| Formula | Space group | System | Method | Remark | Result | lab value |
|---|---|---|---|---|---|---|
| PtSe4Sn | - | nanosheet, +2.4% biaxial strain in its plane | PET-OMat-S (machine-learned potential) | - | strain energy per atom 11.64 meV per atom; mean in-plane 2D stress (positive = tensile) 1.765 N/m | - |
| GeS3SeSn | P3m1 | - | r2SCAN+D3(BJ) | - | volume 22.0 Å3/atom | - |
| BiMg2SbYb | P3m1 | -1.5% uniaxial strain along [0001] | SCAN | - | volume 28.2 Å3/atom | - |
| O8PPb3V | R3m | - | DFT (LDA) | - | calculated E_gap 3.02 eV | - |
| NbWSe4 | P-6m2 | on the lattice of NbWS4 | vdW-DF-cx | - | calculated E_gap 0.00 eV | - |
| MoTe4Ti | P2_1/m | - | PBE+D3(BJ) | - | calculated E_gap 0.00 eV | - |
| cubic cadmium monosulfide | F-43m | - | DFT-PBEsol | - | compression modulus 62 GPa | CdS (P63mc): bulk modulus = 61.5 GPa |
| Ga2AlN3 | P3m1 | P3m1 order with 33% unlike pairs | DFT-PBE | doubtful: it includes the strain energy of another functional's geometry | relative energy taking the P3m1 atomic ordering with 17% unlike-species pairs as zero 0.940 meV per atom | - |
| wurtzite indium mononitride | - | +1.5% uniaxial strain along [1-100] | GFN1-xTB (tight binding) | without LO-TO splitting | highest-frequency Γ mode without LO–TO splitting 429 1/cm | InN (F-43m): highest zone-centre phonon = 457 cm⁻¹ (film, Raman scattering) |
| gallium sesquiselenide (Ga2Se3) | P6_122 | at 1.5 GPa | DFT-PBEsol | - | ΔV/V -4.077 % | - |
| Al2In5N7 | C2 | -0.8% biaxial strain in the (001) plane | GFN1-xTB (tight binding) | - | volume 15.6 Å3/atom | - |
| ordered In0.5Ga0.5P | P-4m2 | - | WC | - | calculated E_gap 0.89 eV | In0.5Ga0.5P (alloy, F-43m): band gap = 1.9 eV (298 K, direct, random alloy (disordered Ga/In)) |
| Al4Te2SeS | P3m1 | - | GW (G0W0@PBE) | - | calculated E_g^dir 2.076 eV | - |
| TiSn3Se8 | R-3m | - | DFT-PBEsol | - | volume 25.2 Å3/atom | - |
| O6Sr2TiZr | Amm2 | - | DFT-PBEsol | - | volume 13.2 Å3/atom | - |
| Zn4GeSiO8 | I-4 | - | DFT-r2SCAN | - | volume 11.7 Å3/atom | - |